formula, symmetry, system, functional, remark, result, experimental value
VMo3Ta2C3, "P3m1, #156", -, PET-OMAD-S (machine-learned potential), -, average volume per atom 12.4 Å³ per atom, -
BaCaCdTe3, Cmcm, -, LDA, -, mh* (harmonic average over directions) 0.373 m₀, -
InKFr2H2F4, "I4/mmm, #139", -, HSE, -, softest optical mode frequency at q = 0 (negative if unstable) 42.57 cm⁻¹, -
FeC2N2S2, "C2/m, #12", under uniaxial strain of +0.75% in the [100] direction, r²SCAN, not the ground state, net magnetic moment μ 0.57 μB/atom, -
zinc blende gallium mononitride, "F-43m, #216", -, PET-OMat-S (machine-learned potential), -, average volume per atom 11.8 Å³ per atom, GaN (P63mc): volume 11.52 Å³/atom (diffraction)
Cu3TaTi2, "P2/m, #10", keeping the Ti2TaAl3 lattice, LDA, -, calculated band gap 0.00 eV, -
Sn3Se2Te, "C2/c, #15", -, PET-MAD-S 1.6 (machine-learned potential), -, ΔEf -0.36 eV/atom, -
MoRe2S3Se2Te, "Cm, #8", -, r2SCAN+D3(BJ), doubtful: the cell and its end members may not have kept one structure, "E_mix (ref. Mo3S3Se2Te and Re3S3Se2Te, both Cm) -8.069 meV atom⁻¹", -
V2MoC2, "R-3m, #166", -, vdW-DF-cx, -, ΔEf -0.34 eV/atom, -
SbN9, "R-3, #148", at a pressure of 8 GPa, ωB97X, -, calculated minimum direct energy gap 7.092 eV, -
FeCaSrBaO6, "F-43m, #216", -, vdW-DF-cx, -, "near-Fermi-level density of states (DOS, window half-width ≈ 0.2 eV) 0.379 states/eV per atom; spin polarization P close to the Fermi level -91.37 %; max. atomic spin moment ms 2.242 Bohr magnetons", -
tetragonal hafnium(II) hydride, -, -, OFR2, -, average volume per atom 8.4 Å³ per atom, volume 8.79 Å³/atom (diffraction)